{"formula": "OsSi2P4", "sg": "Cm", "xc": "HSE06 hybrid DFT", "HSE06 bulk modulus [GPa]": 158, "HSE06 shear modulus G [GPa]": 112, "HSE06 Young's modulus [GPa]": 272}
{"formula": "rhombohedral MgAl2Te4", "sg": "#166", "case": "pH: 7", "xc": "a Pourbaix diagram (r2SCAN+rVV10, with tabulated energies of ions and oxides)", "aqueous decomposition free energy ΔG_pbx at 1.23 V and pH 7 [eV per atom]": 4.64, "proportion of atoms other than O and H forming aqueous or gaseous species at 1.23 V and pH 7 [%]": 71, "V(O-containing solid products)/V(parent) at pH 7, E = 1.23 V": 0.4}
{"formula": "Zn6Ga10Ge9N26", "sg": "P3", "xc": "r2SCAN meta-GGA", "ΔHf [eV per atom]": -0.41}
{"formula": "cubic BaZrO3", "sg": "#221", "xc": "HSE06 hybrid DFT", "theoretical direct gap Eg^dir [eV]": 4.99, "D_calc [g/cc]": 6.23, "energy relative to the most stable decomposition products [meV per atom]": -48, "measured": "smallest direct gap = 4.86 eV (cubic perovskite, UV-visible transmittance), density = 6.26 g/cm³ (cubic, theoretical density)"}